Benchmark for Y3Si3O10F (P21/c)

Volume
- calculated, r2SCAN: 12.4 Å³/atom
- lab: 12.29 Å³/atom (diffraction)